First-principles data

Compound; Space group; Case; Functional; Remark; Result; experiment
omeiite (OsAs2); Pnnm; -; PBE0; -; computed Eg 1.94 eV; band gap = 0.9 eV (C18)
rock salt HfC; -; -; LDA; -; "second-order elastic constant C33 570 GPa; second-order elastic constant C44 179 GPa; second-order elastic constant C66 179 GPa"; C44 = 180 GPa
gamma-Ag2WO4; Fd-3m; -; RPBE; -; formation energy from the elements -1.18 eV/atom; Ag2WO4 (phase not stated): formation enthalpy = -221.2 kcal/mol, or -1.37 eV/atom (298 K)
Cd₁₂Ge₁₇B₈O₅₈; P4̄, tetragonal; -; PBE+D3; -; formation energy from the elements -1.73 eV/atom; -
Ca₃Fe₂Si₃O₁₂ garnet; -; -; BEEF-vdW; -; incompressibility 131 GPa; bulk modulus = 157 GPa (andradite, garnet, single crystal, 298 K, adiabatic, 96 mol% andradite)
K₂Cd(CN)₄; Fd3̄m, cubic; -; r²SCAN+rVV10; -; cell parameter a 12.763 Å; a = 12.84 Å (spinel)
Ag7AsS6; P213; -; optB86b-vdW; -; cell parameter a 10.450 Å; a = 10.475 Å (diffraction)
rock salt EuSe; -; -; optB88-vdW; the same as without the splitting, since it is a metal in optB88-vdW; top Γ-point phonon frequency ν_max with the long-range dipole-dipole (LO-TO) correction 140 cm^-1; zone-centre LO phonon = 189 cm⁻¹ (cubic, 2 K, IR measurement)
Li2EuGeS4; I-42m; on the r2SCAN structure; HSE; -; computed Eg 2.13 eV; band gap = 2.54 eV (tetragonal)
rock salt LiCl; Fm3̄m, cubic; -; GGA-PBE; of the electrons alone, at long wavelengths; "refr. index 1.72; linear birefringence 0.000"; refractive index = 1.662 (NaCl type, at 589 nm, 291 K)
CaV₂O₆; C2/m, monoclinic; -; PBE+U; "it relaxed far from the starting structure; of the electrons alone, at long wavelengths"; "refr. index 1.92; linear birefringence 0.274"; -
rock salt LaSb; -; -; r²SCAN; -; atomisation energy per atom 4.77 eV/atom; cohesive energy = 913 kJ/mol, or 4.73 eV per atom (heats of formation)
hcp Sc; P6₃/mmc, hexagonal; -; vdW-DF2; -; magnetic moment 0.00 μB per atom; -
rock salt SrTe; Fm3̄m, cubic; -; HSE; -; formation energy from the elements -1.96 eV/atom; -
zinc blende ZnSe; F4̄3m, cubic; -; r²SCAN+D3; -; cell parameter a 5.635 Å; a = 5.67 Å (cubic)
TlBiS₂; R3̄m, rhombohedral; -; vdW-DF-cx; -; formation energy from the elements -0.46 eV/atom; -
parascandolaite (KMgF₃); -; -; r²SCAN0; -; incompressibility 82 GPa; bulk modulus = 75 GPa (cubic perovskite, adiabatic)
vacancy-ordered double perovskite Rb₂SnBr₆; Fm3̄m, cubic; -; AM05; -; formation energy from the elements -1.20 eV/atom; -
MnIrSn; F-43m; -; RPBE; -; formation energy from the elements -0.16 eV/atom; -
MnSiO3; P21/c; -; LDA; -; "modulus of elasticity in shear (isotropic) 38.2 GPa; isotropic Young's modulus 100 GPa; isotropic Poisson's ratio 0.310; second-order elastic constant C11 127 GPa; second-order elastic constant C12 54.2 GPa; second-order elastic constant C13 70.1 GPa"; -
rock-salt SrS; Fm-3m; -; r²SCAN0; -; transverse optical phonon frequency at the Γ point 188 cm^-1; zone-centre TO phonon = 194 cm⁻¹ (NaCl type)
ilmenite-type MnTiO₃; -; -; AM05; -; "cell parameter a 5.076 Å; length of lattice vector c 14.119 Å"; a = 5.155, c = 14.18 Å (pyrophanite, ilmenite type, 298 K, X-ray diffraction)
FeBr2; P-3m1; on the r2SCAN+U+rVV10 structure; HSE; on the structure from r²SCAN+U+rVV10; electronic dielectric constant 3.93; -
CsTi₃Bi₅; P6/mmm, hexagonal; -; r²SCAN; -; "second-order elastic constant C33 20.3 GPa; second-order elastic constant C44 9.3 GPa; second-order elastic constant C66 23.1 GPa"; -